Calculated properties

Q: What does HSEsol give for Cs$_{2}$W$_{3}$O$_{9}$(TeO$_{3}$) (space group P6$_{3}$)?
A: The calculated E$_{g}$ is 4.07 eV.

Task: estimate the HSE06, corrected for spin-orbit coupling result for rock salt SnTe (space group Fm$\bar{3}$m).
Answer: calculated E$_{g}$ 0.00 eV
Experiment gives it a band gap of 0.2 eV.

Task: estimate the r2SCAN+DMFT at 600 K with a fixed double counting, paramagnetic result for 1T-TiTe$_{2}$ (structure relaxed with r2SCAN+rVV10).
Answer: calculated E$_{g}$ 0.00 eV
As measured, it has a band gap of 0 eV (metallic, no gap).

Q: What does r2SCANh give for CsSbS$_{2}$ (space group P2$_{1}$/c) (structure relaxed with r2SCAN+rVV10)?
A: The calculated E$_{g}$ is 2.70 eV.

Q: What does RPBE give for brunogeierite (Fe$_{2}$GeO$_{4}$)?
A: The calculated E$_{g}$ is 0.00 eV.
In experiments on Fe2GeO4 (Fd-3m), the optical gap is 2.3 eV (spinel, single crystal, approximate, optical absorption edge).

Task: estimate the PBEsol result for cubic double perovskite Sr$_{2}$AlNbO$_{6}$.
Answer: calculated E$_{g}$ 3.06 eV

Q: What does r2SCAN0 give for NbSbO4 (space group Pna21)?
A: The calculated E$_{g}$ is 4.77 eV.
As measured, NbSbO4 (Pna21) has a band gap of 3.1 eV (powder, diffuse reflectance).

Task: estimate the HSE06 result for erlichmanite (OsS$_{2}$).
Answer: calculated E$_{g}$ 1.03 eV
In experiments on it, the optical gap is 2.0 eV (298 K).